{"compound": "AcHCl2", "space_group": "P63/mmc", "method": "HSE06 hybrid DFT", "computed direct gap E_g^dir [eV]": 6.12, "mass per unit volume [g cm⁻³]": 4.39}
{"compound": "β-TaON", "space_group": "P21/c", "method": "HSE06 hybrid DFT", "computed VBM–CBM gap [eV]": 3.17, "measured": "band gap = 2.29 eV"}
{"compound": "ScTiGe", "space_group": "I4/mmm", "method": "DFT (PBE)", "formation energy [eV per atom]": -0.69}
{"compound": "CsTl2F3", "space_group": "P-3m1", "method": "HSE06 hybrid DFT", "computed direct gap E_g^dir [eV]": 4.22, "mass per unit volume [g cm⁻³]": 6.81}
{"compound": "EuP2N4", "space_group": "Ama2", "method": "DFT (PBE)", "shear modulus G [GPa]": 84.6, "E-modulus [GPa]": 210}
{"compound": "FeCl2", "space_group": "C2/m", "method": "PBEsol+U", "remark": "relaxed again into space group R-3m; without LO-TO splitting", "highest Γ-point phonon frequency [cm⁻¹]": 267}
{"compound": "defect chalcopyrite CdAl2Se4", "space_group": "I-4", "method": "HSE06 hybrid DFT", "computed VBM–CBM gap [eV]": 3.08, "measured": "band gap = 3.08 eV (13 K, optical energy gap)"}
{"compound": "KNaNb2O4", "space_group": "R-3m", "method": "r²SCAN+rVV10", "mass per unit volume [g cm⁻³]": 5.54, "E_hull (compound itself excluded from the hull) [meV atom⁻¹]": 25, "cohesive energy [eV per atom]": 5.80}
{"compound": "Mn2Os", "space_group": "Fd-3m", "method": "DFT (PBE)", "formation energy [eV per atom]": 0.05}
{"compound": "TlCuO2", "space_group": "Cmcm", "method": "r2SCAN meta-GGA", "shear modulus G [GPa]": 11, "E-modulus [GPa]": 30}
{"compound": "LiZnSbO4", "space_group": "Imma", "method": "r2SCAN meta-GGA", "mass per unit volume [g cm⁻³]": 5.58, "E_hull (compound itself excluded from the hull) [meV atom⁻¹]": 33, "cohesive energy [eV per atom]": 4.18}
{"compound": "ordered PdI0.5Br1.5", "space_group": "Cc", "method": "HSE06+D3", "computed direct gap E_g^dir [eV]": 1.91, "mass per unit volume [g cm⁻³]": 6.12, "E_hull (compound itself excluded from the hull) [meV atom⁻¹]": 4}